{"formula": "Y4Fe4BC3", "sg": "I4mm", "xc": "PET-OMat-S (machine-learned potential)", "aggregate shear-wave velocity V_S [km s⁻¹]": 3.497, "Debye temperature from elastic constants [K]": 463.7}
{"formula": "ScInAl2N4", "sg": "P-4m2", "xc": "vdW-DF-cx", "effective mass of electrons [m_0]": 0.27}
{"formula": "Mg2Hg5Te7", "sg": "R3m", "xc": "DFT (r2SCAN)", "E_form [eV/atom]": -0.44}
{"formula": "L10 VPt", "xc": "DFT (r2SCAN)", "a-axis lattice constant [angstrom]": 2.684, "lattice constant c [angstrom]": 3.887, "mass density [g/cm3]": 14.59, "mean nearest-neighbor separation [angstrom]": 2.684, "measured": "a = 2.694, c = 3.88 Å (diffraction)"}